DFT results

With LDA, we obtain for the (101) surface of tetragonal InTe (space group I4/mcm) (11.0 Å film) a VBM depth below vacuum of 4.9 eV.

With HSE06@PBE, we obtain for neutral S_Se in a sheet of Ga2SeS (36-atom cell) (remark: doubtful) a VBM depth below vacuum of 6.3 eV.

Calculations on the (0001) facet of beta-Si3N4 (space group No. 176) (7.3 Å film) with AM05 yield a VBM depth below vacuum of 5.6 eV.

Calculations on the (11-20) surface of TiSiC2 (space group P3m1) (4.9 Å film) with HSE06 yield a VBM depth below vacuum of 4.6 eV.

With PBE0@PBE, we obtain for the (001) facet of wolframite-type InNbO4 (7.8 Å film) a VBM depth below vacuum of 8.2 eV.

Calculations on a free-standing 2D crystal of SnGeSe2 with PBEsol yield a VBM depth below vacuum of 4.8 eV.

Calculations on the (001) surface of KNa2AuO2 (space group Pnnm) (5.9 Å film) with HSE06@PBE yield a VBM depth below vacuum of 4.4 eV.

Calculations on the (0001) facet of CaMg2Bi2 (space group No. 164) (7.6 Å film) with PBE yield a VBM depth below vacuum of 3.9 eV.

Calculations on a free-standing 2D crystal of α-GeS (1 layer) with HSE03 yield a VBM depth below vacuum of 5.3 eV. Experimentally, GeS (orthorhombic layered, Pnma) has an ionisation energy of 5.74 eV (XPS).

With PBEsol, we obtain for a free-standing 2D crystal of HfSn2Se6 a VBM depth below vacuum of 5.8 eV.

Calculations on the (001) facet of orthorhombic Ca3NAs (10.0 Å film) with PBEsol+D3 yield a VBM depth below vacuum of 1.3 eV.

With PBEsol, we obtain for the (11-20) facet of Al2NP (space group No. 160) (5.2 Å film) a VBM depth below vacuum of 5.2 eV.

Calculations on the (11-20) facet of ScZnAlO4 (space group No. 160) (4.9 Å film) with PBEsol yield a VBM depth below vacuum of 5.9 eV.

With HSEsol, we obtain for the (010) facet of Ge2BiSbTe5 (space group No. 8) (9.1 Å film) (remark: doubtful) a VBM depth below vacuum of 5.0 eV.

With HSE06, we obtain for the (11-20) facet of MgScAlO4 (space group No. 160) (4.9 Å film) a VBM depth below vacuum of 6.4 eV.

Calculations on the (001) surface of LiAlO2 (space group P41212) (9.4 Å film) with PW91 yield a VBM depth below vacuum of 6.4 eV.

Calculations on the (010) facet of Sb4SeTe5 (space group No. 12) (8.5 Å film) with PBEsol yield a VBM depth below vacuum of 4.8 eV.

Calculations on a sheet of BiGaS3 with LDA yield a VBM depth below vacuum of 6.1 eV.

With PBE, we obtain for the (110) facet of MgO (4.5 Å film) a VBM depth below vacuum of 4.4 eV. In the lab, MgO (Fm-3m) shows an ionisation energy of 6.7 eV (MIES).

With rev-vdW-DF2, we obtain for a sheet of CdP2SnS6 (space group R-3) (1 layer) a VBM depth below vacuum of 5.9 eV.

Calculations on neutral Ge_As in a sheet of GeAsSe (24-atom cell) with HSE06@PBE yield a VBM depth below vacuum of 5.7 eV.

With PBE0@PBE, we obtain for the (010) surface of Mg2ZnO3 (space group Immm) (8.5 Å film) a VBM depth below vacuum of 6.8 eV.

Calculations on the (100) facet of InGaAlN3 (space group No. 4) (9.8 Å film) with LDA yield a VBM depth below vacuum of 5.7 eV.

With HSE06@PBE, we obtain for the (11-20) facet of MgHgSe2 (space group No. 160) (10.7 Å film) a VBM depth below vacuum of 6.2 eV.